{"formula": "Ti2Mo4Si5", "sg": "C2/c", "case": "neutral point defect Ti_Si (next to 4 Mo, 2 Si and 4 Ti), 44-atom cell, from the pure elements", "xc": "HSE", "remark": "doubtful: it includes the strain energy of another functional's geometry", "formation energy [eV]": 1.82}
{"formula": "K2BeGeCl6", "sg": "R3", "xc": "MACE-MPA-0 (machine-learned potential)", "remark": "doubtful: it relaxed to a cell whose proportions differ from the given one's by over 8%", "bulk modulus [GPa]": 9}
{"formula": "Sc2Mn3Zn4", "sg": "Fmmm", "xc": "HSE", "formation energy [eV/atom]": 0.43}
{"formula": "eulytine (bismuth orthosilicate)", "case": "point defect Se_O, 1 in 24", "xc": "AM05", "theoretical widest gap near the Fermi level [eV]": 3.273, "theoretical gap between filled and empty levels [eV]": 3.273, "observed": "undoped Bi4Si3O12 (I-43d): optical gap 4.35 eV (single crystal, transmission cut-off wavelength)"}
{"formula": "Ta2Nb2As5P3", "sg": "Cm", "case": "neutral point defect As_P (next to 3 As, 2 Nb and 1 Ta), 36-atom cell, from the pure elements", "xc": "r2SCAN+SOC", "remark": "doubtful: it includes the strain energy of another functional's geometry", "formation energy [eV]": 0.27}
{"formula": "Tl2PdClBr3", "sg": "Amm2", "case": "(010) face, 15.2 Å film", "xc": "HISS", "electron affinity [eV]": 3.42}
{"formula": "HfZrIrW3", "sg": "R3m", "xc": "optB88-vdW", "density of states within about 0.4 eV of the Fermi level [states/eV per atom]": 0.810}
{"formula": "LaY5C3Se3", "sg": "Cm", "xc": "PET-OMat-S (machine-learned potential)", "volume [Å³/atom]": 21.0}